DFT results

1. wolframite NiWO4: vdW-DF3-opt2 Ni spin magnetic moment m_s 1.46 μ_B [experimental value: ordered moment 2.25 μB (for Ni, by neutron diffraction, on a single crystal)]
2. L21 Ni2MnGa: r2SCAN+D3 Ni spin magnetic moment m_s 0.55 μ_B, Mn spin magnetic moment m_s 3.62 μ_B [experimental value: ordered moment 0.24 μB (L2_1, for Ni, extrapolated to 0 K, polarised neutron scattering), ordered moment 3.05 μB (for Mn, 220 K, powder neutron diffraction)]
3. millerite (NiS) (space group R3m, #160): optB88-vdW Ni spin magnetic moment m_s 0.00 μ_B [experimental value: NiS (P63/mmc): ordered moment 1.45 μB (powder, for Ni, 4.2 K, neutron diffraction)]
4. O'3-NaNiO2: DFT-HSE06 Ni spin magnetic moment m_s 0.88 μ_B [experimental value: ordered moment 1 μB (monoclinic Jahn-Teller distorted layered structure, powder, for Ni, neutron diffraction)]
5. Ni3S4 (space group Fd-3m, #227): DFT (LDA) Ni spin magnetic moment m_s 0.00 μ_B
6. Ni2SiO4 spinel: DFT-PBEsol Ni spin magnetic moment m_s 1.53 μ_B [experimental value: Ni2SiO4 (Pnma): ordered moment 2.08 μB (for Ni, 2 K, neutron powder diffraction)]
7. Ni3TeO6 (space group R3, #146): PBE+U Ni spin magnetic moment m_s 1.72 μ_B [experimental value: ordered moment 1.93 μB (for Ni, 1.5 K, neutron powder diffraction)]
8. Ni2MnIn (space group Fm-3m): B3LYP Ni spin magnetic moment m_s 0.56 μ_B, Mn spin magnetic moment m_s 4.11 μ_B [experimental value: ordered moment 0.34 μB (for Ni, 15 K, XMCD), ordered moment 3.7 μB (for Mn, 15 K, XMCD)]
9. La4Ni3O10 (space group Cmce, #64): r2SCAN+U Ni spin magnetic moment m_s 1.43 μ_B
10. Ni3P (space group I-4, #82): AM05 Ni spin magnetic moment m_s 0.00 μ_B
11. Yb2Ni12P7 (space group P-6, #174): DFT-HSE06 Ni spin magnetic moment m_s 0.28 μ_B
12. L21 Ni2TiIn: PBE0 Ni spin magnetic moment m_s 0.27 μ_B, Ti spin magnetic moment m_s 0.38 μ_B